compound & symmetry & case & theory & remark & result & lab value \\
\hline
w-AlN:Lu with Lu at 33.3% of cation sites & - & (0001) film, in-plane biaxial strain -3%, a single quasi-random Al₃₂Lu₁₆N₄₈ configuration & DFT (PBEsol) & not checked against measurements & lattice parameter a 3.218 angstrom; unit-cell edge c 5.270 angstrom & - \\
MgRh₆P₄ & P6̄m2, no. 187 & - & r2SCAN meta-GGA & - & lattice parameter a 7.026 angstrom; unit-cell edge length c 3.533 angstrom & a = 7.029, c = 3.519 Å (X-ray diffraction) \\
wz-AlN:Sr,Ti with 8.33% Sr and 8.33% Ti as percentages of all cation sites & - & unstressed, disorder represented by a single Al₄₀Sr₄Ti₄N₄₈ quasirandom cell & r2SCAN meta-GGA & not checked against measurements & lattice parameter a 3.197 angstrom; unit-cell edge c 5.071 angstrom & - \\
Ruddlesden-Popper-type Sr₃Ti₂O₇ in which Ti is partly replaced by Al and Nb (1 and 1, respectively, per 2 formula units) & - & lowest arrangement found, stress-free, space group Amm2, the ideal Ruddlesden-Popper cell's axes a ≤ b & r2SCAN+rVV10 & not checked against measurements & lattice parameter a 3.879 angstrom; unit-cell edge length b 3.879 angstrom; cell parameter along the c axis 20.359 angstrom; V/f.u. 153.15 Å3; average cation–anion–cation bond angle between linked octahedra 178.5 deg & - \\